{"formula": "HfTiSi2O8", "sg": "Immm, No. 71", "xc": "PET-OMAD-S (machine-learned potential)", "lowest optical phonon at the zone centre (negative if imaginary) [cm⁻¹]": 73.71}
{"formula": "hcp Co", "sg": "P63/mmc, No. 194", "xc": "PBEsol", "remark": "without LO-TO splitting", "highest zone-center phonon [cm⁻¹]": 267}
{"formula": "B2 YZn", "sg": "Pm-3m, No. 221", "xc": "r²SCAN", "volume [Å³ per atom]": 23, "experiment": "volume 22.90 Å³/atom (diffraction)"}
{"formula": "HAlO2", "sg": "Cmc21", "case": "+1.6% biaxial strain in the (010) plane, other dimensions held", "xc": "LDA", "remark": "doubtful", "hole mass (harmonic mean over directions) [m_e]": 1.091}